Crystal & Space group & System & Functional & Remark & Result & measured \\
\hline
InSb-I & - & 2 GPa & DFT-PBE & without LO-TO splitting & highest zone-center phonon 177 cm⁻¹ & InSb (F-43m) at ambient pressure: highest zone-centre phonon 179.5 cm⁻¹ (300 K, THz-TDS and far-FTIR reflectivity) \\
NiWMoAl & F-43m & - & SevenNet-l3i5 (machine-learned potential) & without LO-TO splitting & highest zone-center phonon 252 cm⁻¹ & - \\
half-Heusler YPtSb & - & 0.5 GPa & DFT-PBEsol & - & volume 23.1 Å³ per atom & YPtSb (F-43m) at ambient pressure: volume 23.05 Å³/atom (diffraction) \\
Ca$_2$ZnN$_2$ & I4/mmm, #139 & ε$_{biax}$ = +1.6% in the (001) plane, all other strains zero & GLLB-SC & doubtful & electron effective mass 0.45 electron masses & - \\